First-principles data

scheelite-type HfSiO4 (I41/a) by r2SCAN => elastic shear modulus 123 GPa, Young modulus 319 GPa; vs experiment: HfSiO4 (I41/amd): Young's modulus = 297 GPa (powder, nanoindentation)
MgCdTeS (I4/mmm, no. 139) by r2SCAN => elastic shear modulus 14 GPa, Young modulus 35 GPa
Tl<sub>4</sub>TiS<sub>4</sub> (P-43m, no. 215) by r²SCAN+rVV10 => elastic shear modulus 6 GPa, Young modulus 16 GPa
Ca<sub>2</sub>BN<sub>2</sub>H (Pnma, no. 62) by r2SCAN => elastic shear modulus 36 GPa, Young modulus 93 GPa
Zr8Rh4Cu4InSn7 (P2) by r2SCAN => elastic shear modulus 57 GPa, Young modulus 149 GPa
Zr<sub>2</sub>CSb<sub>2</sub> (P-3m1, no. 164) by r2SCAN => elastic shear modulus 27 GPa, Young modulus 69 GPa
Ca<sub>2</sub>As<sub>2</sub>O<sub>5</sub> (Pnma, no. 62) by r2SCAN => elastic shear modulus 35 GPa, Young modulus 89 GPa
Ba2PbGe2O7 (P-1) by r²SCAN+rVV10 => elastic shear modulus 23 GPa, Young modulus 62 GPa
GaThO (Cmcm, no. 63) by PBEsol => elastic shear modulus 55 GPa, Young modulus 142 GPa
CuBO<sub>2</sub> (I-42d, no. 122) by r²SCAN+U => elastic shear modulus 92 GPa, Young modulus 242 GPa
Ni<sub>13</sub>Pd<sub>4</sub>PtIn<sub>6</sub>N<sub>4</sub> (Pmm2, no. 25) by r2SCAN => elastic shear modulus 61 GPa, Young modulus 164 GPa
Zn<sub>2</sub>GeSiAs<sub>4</sub> (I-4, no. 82) by r2SCAN => elastic shear modulus 46 GPa, Young modulus 114 GPa
LiNd<sub>3</sub>SiS<sub>7</sub> (P6<sub>3</sub>, no. 173) by r2SCAN => elastic shear modulus 38 GPa, Young modulus 96 GPa
Na<sub>3</sub>SbO (P1, no. 1) by r2SCAN => elastic shear modulus 14 GPa, Young modulus 35 GPa
Cs<sub>2</sub>SrP<sub>2</sub>O<sub>6</sub> (R-3m, no. 166) by r2SCAN => elastic shear modulus 32 GPa, Young modulus 82 GPa
Sr<sub>2</sub>SnTe<sub>4</sub> (Ama2, no. 40) by r²SCAN+rVV10 => elastic shear modulus 13 GPa, Young modulus 32 GPa